DFT results

HSE06@PBE gives MgS₈Y₄Zn in F4̄3m (uniaxial strain ∥ [111]: +0.75%) a computed band gap of 2.18 eV.

GGA-PBE gives Ga₂O₄Pb in Cc a lattice parameter a of 5.342 Å, a b of 9.530 Å, a unit-cell edge length c of 8.725 Å, a ρ of 6.141 g/cm^3, an average nearest-neighbor distance ⟨d_NN⟩ of 1.926 Å and a lattice angle β of the conventional cell of 90.01 deg.

PET-OMAD-S (machine-learned potential) predicts that Mn₂Ti in P6₃/mmc (uniaxial strain ∥ [11̄00]: -1.5%) has an energy difference ΔE with respect to the unstrained lattice of 1.246 meV atom⁻¹ and a σ (uniaxial, tension positive) of -2.223 GPa.

r2SCAN+rVV10 gives B2 AlRh (remark: doubtful) a mean carrier speed at the Fermi energy of 5.654 10⁵ m/s.

GGA-PBEsol gives CoGe₄Ni₂Pd in Pm a ΔH_f of -0.39 eV atom⁻¹.

GGA-PBE gives alpha-N₄Si₃ in P31c (+2.4% equibiaxial strain in (101̄0)) a cell volume per atom of 11.0 Å3/atom. In the lab, unstrained N4Si3 (P31c) shows a volume of 10.49 Å³/atom (diffraction).

GGA-PBE predicts that COV₂ in P4/mmm (lattice parameters set to V₂CN values) has a density of electronic states g(E) within roughly 0.2 eV on either side of the Fermi level of 0.770 states/eV per atom, a mean carrier speed at the Fermi energy of 3.420 10⁵ m/s, a spin polarization near the Fermi level of 9.99 % and a largest local magnetic moment (spin contribution) of 0.878 Bohr magnetons.

GGA-PBE gives ζ′-Au₅Sn (-2.25% equibiaxial strain in (0001)) a lattice parameter a of 5.047 Å, a unit-cell edge length c of 15.14 Å, a ρ of 16.46 g/cm^3, an average nearest-neighbor distance ⟨d_NN⟩ of 2.899 Å, a minimum first-shell coordination distance d_min of Sn of 2.914 Å and a longest Sn bond length in the first coordination shell of 3.037 Å. In the lab, unstrained Au5Sn (ζ', hcp, R32) shows a density of 17.08 g/cm³. In the lab, unstrained Au5Sn (R32) shows a = 5.092, c = 14.333 Å (diffraction).

PET-OMat-S (machine-learned potential) gives AlGaIn₂P₄ in P3m1 (lattice parameters set to In₂GaAlAs₄ values) a bulk elastic modulus of 36 GPa.

EAM (force field) gives AgMo₂Pt in Pmm2 a cell volume per atom of 16.7 Å3/atom.

HSE predicts that a 2D sheet of GeSSb₂Te₃ has a computed minimum direct band gap of 0.621 eV.

GGA-PBEsol gives N₃ScY₂ in P3̄m1 (lattice parameters set to GdY₂N₃ values) a C44 of 94.61 GPa, a Poisson's ratio ν_H in the Hill approximation of 0.172, a longitudinal wave velocity of the polycrystalline aggregate of 7.140 km s⁻¹, a v_t (polycrystal) of 4.495 km s⁻¹ and a Debye temperature (elastic) of 603.9 K.

AM05+U predicts that Ba₂O₆SnTi in P4/mmm has a cell volume per atom of 13.6 Å3/atom.

GGA-PBEsol gives Ga₄N₃P in Amm2 a ΔH_f of -0.34 eV atom⁻¹.

GGA-PBE predicts that GeSbSe₄Y in I4̄m2 has a ΔH_f of -0.73 eV atom⁻¹.

GGA-PBEsol gives O₆Pb₂SnZr in I4mm a ΔH_f of -2.04 eV atom⁻¹.

PBE+D3(BJ) predicts that CdO₄Sn₂Zn in P4/nmm has a cell volume per atom of 15.5 Å3/atom.

r²SCAN predicts that AgO₃P in R3m (remark: doubtful: it includes the strain energy of another functional's geometry) has a ΔH_f of -1.41 eV atom⁻¹.

GFN1-xTB (tight binding) predicts that zinc-blende BP (+0.75% equibiaxial strain in (001)) has a cell volume per atom of 12.1 Å3/atom. Measurements on unstrained BP (F-43m) find a volume of 11.77 Å³/atom (diffraction).

GGA-PBEsol predicts that Al₆CoCu₄Ru in P2/m has a minimum first-shell coordination distance d_min of Al of 2.370 Å and a longest Al bond length in the first coordination shell of 3.167 Å.

GFN1-xTB (tight binding) gives Al₂AsP in Ima2 a bulk elastic modulus of 69 GPa.

GGA-PBEsol predicts that double perovskite Ba₂LiO₆Os (-0.75% equibiaxial strain in (111)) (remark: doubtful: the smearing may have much effect on the result) has a net spin moment of 0.00 μB/atom.

GGA-PBEsol predicts that CsRbCl2 in P4/mmm has a minimum optical phonon frequency ω_min at the Γ point (imaginary modes negative) of 34.20 cm⁻¹, an ε_∞ (isotropic average) of 2.860, an isotropically averaged refractive index n(λ → ∞) of 1.691 and a birefringence (n_e − n_o) of 0.003.

SevenNet-0 (machine-learned potential) predicts that K₃Nb₂O₉Ta in Cm (remark: without LO-TO splitting) has a highest optical phonon frequency at Γ of 841 cm⁻¹.